{"formula": "scheelite-type yttrium arsenate", "xc": "PET-OMAD-S (machine-learned potential)", "elastic constant C44 [GPa]": 57.65, "ν_VRH": 0.315, "speed of sound (longitudinal, polycrystalline) [km s⁻¹]": 6.594, "transverse sound velocity v_t of the polycrystalline aggregate [km s⁻¹]": 3.426, "Debye temperature (elastic) [K]": 503.3}
{"formula": "CoPdNi2", "sg": "C2/m", "xc": "PET-OMat-S (machine-learned potential)", "cell volume per atom [A^3/atom]": 12.0}
{"formula": "Sc2In3B3N8", "sg": "Pm", "xc": "MACE-MPA-0 (machine-learned potential)", "formation energy [eV per atom]": -0.44}
{"formula": "WMoO6", "sg": "Cmm2", "case": "+1.5% uniaxial strain along [010]", "xc": "SevenNet-l3i5 (machine-learned potential)", "cell volume per atom [A^3/atom]": 14.6}
{"formula": "Fe2Ni", "sg": "P-3m1", "xc": "r2SCAN meta-GGA", "electronic density of states near the Fermi level (within about 0.2 eV) [states/eV per atom]": 0.843, "average v_F [10⁵ m/s]": 3.517, "spin polarization near the Fermi level [%]": -68.67, "largest local magnetic moment (spin contribution) [μB]": 2.781}
{"formula": "HfZrN2", "sg": "P4/mmm", "case": "-1% biaxial strain in the (001) plane", "xc": "DFT-LDA", "electronic density of states near the Fermi level (within about 0.2 eV) [states/eV per atom]": 0.295, "average v_F [10⁵ m/s]": 10.43, "E_strain [meV/atom]": 5.554, "average in-plane stress (tensile positive) [GPa]": -7.577}
{"formula": "KTlO2", "sg": "Fd-3m", "xc": "PET-OMat-S (machine-learned potential)", "remark": "without LO-TO splitting", "highest Γ-point phonon frequency [cm^-1]": 682}
{"formula": "In6GaAlN8", "sg": "P3m1", "case": "-3% uniaxial strain along [0001]", "xc": "PBE+D4", "calculated direct gap E_g,dir [eV]": 0.483}
{"formula": "GaS (gallium(II) sulfide)", "sg": "R3m", "case": "+1.2% uniaxial strain along [0001]", "xc": "PBE+D3(BJ)", "cell volume per atom [A^3/atom]": 21.6, "observed": "unstrained GaS (P63/mmc): volume 21.57 Å³/atom (diffraction)"}
{"formula": "Mg3H4O5", "sg": "P-3m1", "xc": "rev-vdW-DF2", "incompressibility [GPa]": 59}
{"formula": "FeB-type hafnium monosilicide", "case": "+2.4% biaxial strain in the (100) plane", "xc": "DFT (PBEsol)", "distance from Si to its farthest first-shell neighbor [Å]": 2.867, "out-of-plane strain normal to (100) [%]": -1.921}
{"formula": "Mg7ZnO8", "sg": "P2/m", "case": "at 4.5 GPa", "xc": "rigid-ion Morse (force field)", "cell volume per atom [A^3/atom]": 9.2}